crystal	symmetry	system	theory	remark	result	experimental value
Cu3Ta7O19	P63/m	-	DFT-HSE06	-	computed direct gap E<sub>g</sub>^dir 2.63 eV	-
OsSi<sub>4</sub>P<sub>4</sub> (010) surface	#1	-	DFT-r2SCAN	may be polar	E<sub>surf</sub> 1.46 J m-2	-
Al<sub>3</sub>SbP<sub>2</sub>	#115	-	DFT-HSE06	-	computed direct gap E<sub>g</sub>^dir 1.37 eV; computed band-gap energy (incl. SOC) 1.10 eV	-
KNa<sub>3</sub>B<sub>16</sub>P<sub>20</sub>	#115	-	DFT-r2SCAN	-	bulk elastic modulus 88 GPa	-
PbLa<sub>2</sub>O<sub>4</sub>	#166	-	DFT-r2SCAN	-	shear modulus 43 GPa; Young's modulus of elasticity 114 GPa	-
Li3NbS4	I-42m	(213) surface	r²SCAN+rVV10	-	E<sub>surf</sub> 0.49 J m-2	-
Ca<sub>27</sub>Mn<sub>4</sub>SnO<sub>32</sub>	#65	-	r²SCAN+U	-	ρ<sub>calc</sub> 3.71 g/cm3; energy above the convex hull of competing phases 44 meV/atom	-
K2CdTe2	Ibam	-	DD-RSH-CAM with spin-orbit coupling	-	computed band gap 3.25 eV	-
Na<sub>3</sub>In<sub>2</sub>V<sub>3</sub>O<sub>12</sub>	#230	-	DFT-r2SCAN	-	magnetization M 0.00 Bohr magnetons per atom	-
LaTiClF<sub>6</sub>	#194	-	DD-r²SCANH with spin-orbit coupling	-	excess of the smallest direct bandgap over the fundamental bandgap at the DD-r2SCANH level 0.05 eV	-
TiTaReAg	#129	-	DFT-r2SCAN	-	bulk elastic modulus 192 GPa	-
HgIn<sub>3</sub>Ge<sub>3</sub>TaO<sub>14</sub>	#166	-	HSEsol	-	computed direct gap E<sub>g</sub>^dir 2.52 eV; computed band-gap energy (incl. SOC) 2.27 eV; ρ<sub>calc</sub> 8.14 g/cm3; energy above the convex hull of competing phases 76 meV/atom	-
Cd2Be3Se4S	P21	(10-1) surface	r²SCAN+rVV10	-	E<sub>surf</sub> 0.53 J m-2	-
RhCuZn<sub>2</sub>Sb<sub>2</sub> (111) surface	#122	-	r²SCAN+rVV10	-	E<sub>surf</sub> 1.11 J m-2	-
CuSe	#164	-	DFT-r2SCAN	-	average volume per atom 19.6 Å³ per atom	CuSe (P63/mmc): volume 19.31 Å³/atom (diffraction)
Gd<sub>2</sub>FeSbO<sub>7</sub>	#74	-	r²SCAN+U	-	ρ<sub>calc</sub> 7.30 g/cm3; energy above the convex hull of competing phases -7 meV/atom	-
KNa<sub>2</sub>Cu<sub>2</sub>AgP<sub>2</sub>	#12	-	r²SCANh	-	computed direct gap E<sub>g</sub>^dir 1.26 eV; ρ<sub>calc</sub> 3.83 g/cm3; energy above the convex hull of competing phases -2 meV/atom	-
CaHf3N4	R-3m	-	DFT-r2SCAN	-	formation enthalpy -1.86 eV atom⁻¹	-
half-Heusler TiNiGe (100) surface	#216	no spin	r²SCAN+rVV10	-	E<sub>surf</sub> 2.62 J m-2	-
YZrGe<sub>2</sub>	#31	-	DFT-r2SCAN	-	ρ<sub>calc</sub> 6.54 g/cm3; energy above the convex hull of competing phases 29 meV/atom; cohesive energy of the solid 5.29 eV atom⁻¹; D(E<sub>F</sub>) 0.42 per eV per atom	-
Lu<sub>3</sub>NbO<sub>7</sub>	#20	-	DFT-r2SCAN	-	ρ<sub>calc</sub> 8.64 g/cm3; energy above the convex hull of competing phases 31 meV/atom; cohesive energy of the solid 7.17 eV atom⁻¹	-
HfCuSb<sub>2</sub>	#122	-	HSE06+D3	-	ρ<sub>calc</sub> 9.80 g/cm3; energy above the convex hull of competing phases 440 meV/atom	-
InAlTeO<sub>6</sub>	#163	-	DFT-HSE06	-	computed direct gap E<sub>g</sub>^dir 4.15 eV; computed band-gap energy (incl. SOC) 4.02 eV	-
ZnTa<sub>15</sub>Si<sub>6</sub>N<sub>24</sub>	#189	-	DFT-r2SCAN	-	magnetization M 0.00 Bohr magnetons per atom	-